Calculated properties

Within PW91, CdHgSTe (P3m1) (+2% biaxial strain in the (0001) plane) is found to have a strain energy of 5.674 meV atom⁻¹ and an average in-plane stress (tensile positive) of 1.393 GPa.
Within PBE+U, F<sub>6</sub>FeGaNa (P321) is found to have an E<sub>f</sub> of -2.86 eV/atom.
Within DFT (PBEsol), C<sub>4</sub>Si<sub>3</sub>Sn (P3m1) (+3% biaxial strain in the (0001) plane) is found to have an ε<sub>⊥</sub> (normal to the (0001) plane) of -0.737 %.
Within r2SCAN+rVV10, Ta<sub>2</sub>O<sub>5</sub> (tantala) (Cmmm) (-0.5% biaxial strain in the (100) plane) is found to have a harmonic average of the effective mass of holes over crystal directions of 2.056 m_0, a strain energy of 1.249 meV atom⁻¹ and an average in-plane stress (tensile positive) of -2.614 GPa.
Experimentally, Sn3N4 (Fd-3m) has a bulk modulus of 158 GPa (powder, high-pressure X-ray diffraction in argon). Sn3N4 (I-43d) was studied in PET-OMat-S+D3(BJ) (machine-learned potential), where its bulk modulus B<sub>0</sub> equals 71 GPa.
Within PBE+D3(BJ), an atomically thin sheet of BaBrI is found to have an effective mass of electrons of 0.88 m_0.
Measurements on unstrained Fe2Sc (Fd-3m) find a volume of 14.53 Å³/atom (diffraction). Within PET-OMat-S (machine-learned potential), C14 Fe<sub>2</sub>Sc (P6<sub>3</sub>/mmc) (-1% biaxial strain in the (10-10) plane) is found to have a volume per atom of 13.8 Å3/atom.
Experimentally, Ge (Fd-3m) has a highest zone-centre phonon of 300 cm⁻¹ (at room temperature, by Raman spectroscopy, on intrinsic Ge). Within DFT (PBE), germanium-III (+2.4% uniaxial strain along [110]) (remark: without LO-TO splitting) is found to have a highest Γ-point phonon frequency of 266 cm-1.
In experiments on BaTiO3 (P4mm), the electron mass is 6.5 m_e (n-type). tetragonal BTO (P4mm) was studied in DFT (PBEsol), where its effective mass of electrons equals 0.64 m_0.
Within PET-OMat-S (machine-learned potential), AgAu (Imma) is found to have a total energy with respect to the R-3m-ordered phase of -11.52 meV atom⁻¹.
Cl<sub>8</sub>InTa (P2) was studied in r2SCAN+rVV10 (remark: doubtful), where its effective mass of electrons equals 2.29 m_0.
GaO<sub>3</sub>Sc (R32) was studied in GLLB-SC (remark: doubtful), where its harmonic average of the effective mass of holes over crystal directions equals 1.711 m_0.